Calculated properties

CaCdPH [R3̄m]
functional: MACE-MPA-0+D3(BJ) (machine-learned potential)
lowest zone-center optical phonon frequency (negative if imaginary): 73.33 cm^-1

Hg₃ZnS₂Se₂ [P3m1]
functional: MACE-MPA-0 (machine-learned potential)
bulk elastic modulus: 44 GPa

KLiHgAs [R3m]
functional: PBEsol
formation enthalpy: -0.31 eV per atom

anti-CdI2-type dititanium oxide, sheared by +6.75% between the [0001] and [11̄00] axes
functional: PBEsol+DMFT
largest long-lived d-shell local moment in the paramagnetic state: 0.050 Bohr magnetons
instantaneous d-shell moment (maximum over sites): 1.576 Bohr magnetons
quasiparticle mass renormalization: 1.225

MgSbSe3 [R-3]
functional: SevenNet-0+D3(BJ) (machine-learned potential)
elastic tensor component C44: 7.68 GPa
Poisson's ratio (Hill): 0.328

Al₅PAs₄ [R3̄m]
functional: GFN1-xTB (tight binding)
V/N: 16.6 Å3/atom

Sc₅TiRu₈In₂ [P2/m]
functional: r²SCAN+SOC
computed band-gap energy: 0.00 eV

AgYIn₂I₆ [R3], same cell size and shape as KYIn₂I₆
functional: HSE06
computed Eg^dir: 3.370 eV
hole effective mass mh* harmonically averaged over directions: 1.131 m₀

ScSiSe₃ [P3̄1m]
functional: PET-OMAD-S+D3(BJ) (machine-learned potential)
V/N: 22.1 Å3/atom

niobium monosulfide [P6̄m2], (101̄0)-plane biaxial strain: +2%
functional: r²SCAN
V/N: 16.0 Å3/atom
lab value: unstrained NbS (P-6m2): volume 15.55 Å³/atom (diffraction)

C₇H₃F₂N [P2₁/m], under 6 GPa pressure
functional: GW (G₀W₀@PBEsol)
computed band-gap energy: 5.18 eV

Zr₂TiPd₂Ni₂As₄ [Pm]
functional: r²SCAN
shortest Ni nearest-neighbour distance: 2.363 Å
longest Ni–X distance (X = first-shell neighbor): 2.856 Å

LiAgC₂ [P6̄m2], (0001)-plane biaxial strain: +3%
functional: HSE06
computed Eg^dir: 3.523 eV
hole effective mass mh* harmonically averaged over directions: 1.335 m₀
E_strain: 4.124 meV per atom
mean in-plane stress σ∥ (positive = tensile): 1.359 GPa

1T-hafnium diselenide, -1.5% [0001] uniaxial strain
functional: LDA
E_strain: 1.216 meV per atom
uniaxial stress (tension positive): -0.802 GPa

TiCrIr₆ [P4/mmm]
functional: SevenNet-l3i5 (machine-learned potential)
Hill shear modulus: 146.5 GPa
E_Hill: 381.5 GPa
elastic tensor component C11: 544.8 GPa
elastic tensor component C12: 164.3 GPa
elastic tensor component C13: 252.9 GPa
elastic tensor component C33: 461.3 GPa

Cs₂InCl₅ [P4/mmm]
functional: SevenNet-l3i5 (machine-learned potential)
lowest zone-center optical phonon frequency (negative if imaginary): 31.16 cm^-1